Computed values

1. Cs2HgSn (C2): r2SCAN meta-GGA average volume per atom 49.3 Å^3/atom
2. praseodymium osmium silicide (PrOs4Si2) (Cmmm): DFT (PBE) average volume per atom 16.4 Å^3/atom
3. BiOBr (C2/m): DFT (PBE) D_calc 7.02 g/cm³, E_compound − E_competing phases 67 meV per atom, crystal binding energy relative to isolated atoms 3.40 eV atom⁻¹ [experiment: BiOBr (tetragonal, P4/nmm): density = 8.082 g/cm³ (288 K)]
4. SCl4 (I-43m): r2SCAN meta-GGA net magnetic moment μ 0.00 μ_B/atom
5. manganese tungsten oxide (Mn2WO6) (P-31c): DFT (PBE) ΔE_f -1.83 eV atom⁻¹
6. CoNiO2F (P-1): r²SCAN+rVV10 D_calc 5.92 g/cm³, E_compound − E_competing phases 114 meV per atom, crystal binding energy relative to isolated atoms 4.80 eV atom⁻¹
7. U2Ge3Si3 (Pmmm): r2SCAN meta-GGA average volume per atom 17.6 Å^3/atom
8. BaPb2F6 (P-6): PBE0 calculated VBM–CBM gap 6.11 eV
9. PbCO3 (P2_12_12_1): r2SCAN meta-GGA average volume per atom 16.5 Å^3/atom [experiment: PbCO3 (Pnma): volume = 13.54 Å³/atom (diffraction)]
10. Mn-Co-Ga compound MnCoGa2 (I4/mmm): r2SCAN meta-GGA ΔE_f -0.16 eV atom⁻¹
11. Ta3Ti2C4F (P3m1): r²SCAN+rVV10 net magnetic moment μ 0.00 μ_B/atom
12. calcium iron vanadium oxide (CaFeVO4) (Pnma): r²SCAN+U ΔE_f -2.48 eV atom⁻¹